Al4Te3Se3 in No. 8; MACE-MPA-0 (machine-learned potential); formation energy per atom -0.7 eV atom⁻¹
YScSe in No. 129, +1.6% isotropic strain within the (001) plane; LDA; density of states within about 0.2 eV of the Fermi energy 0.910 states/eV per atom
Y2ScInN4 in No. 69; vdW-DF3-opt1 (remark: doubtful: it includes the strain energy of another functional's geometry); formation energy per atom -1.5 eV atom⁻¹
CeIrSn3 in No. 107, using the CeIrGe3 cell parameters; HISS; calculated band gap Eg 0.0 eV
InSbO4 in Cmmm, on the lattice of BiSbO4; LDA; calculated band gap Eg 0.0 eV
beryllium telluride (BeTe) in No. 136; CAM-B3LYP; calculated band gap Eg 5.4 eV [lab value: BeTe (zincblende, F-43m): band gap 2.7 eV]
NbCrMo2C2N2 in P-3m1, +1.5% uniaxial strain along [11-20]; r2SCAN; unit-cell edge length a 2.872 Å; c-axis lattice parameter 22.35 Å; density 8.015 g/cm³; average distance from each atom to its closest neighbor 2.137 Å; distance from nitrogen to the closest atom in its first coordination shell 2.081 Å; maximum distance from N to its first-shell neighbors 2.222 Å
Ga2F3 in No. 12, pressurized to 4 GPa; PET-OMAD-S (machine-learned potential); volume per atom 13 Å³/atom